First-principles data

PET-MAD-S 1.6 (machine-learned potential) predicts that Sc2N (P6_3mc) ((11-20) biaxial strain, ε∥ = +3.6%, ε⊥ = 0) has a lowest optical phonon frequency at Γ (imaginary shown as negative) of 52.56 1/cm.
Measurements on SiC (24-layer polytype, R3m) at ambient pressure find a volume of 10.37 Å³/atom (diffraction). HSE06+D3(BJ) predicts that SiC (Cmmm) (at 9 GPa) has a V/N of 13 Å³ per atom.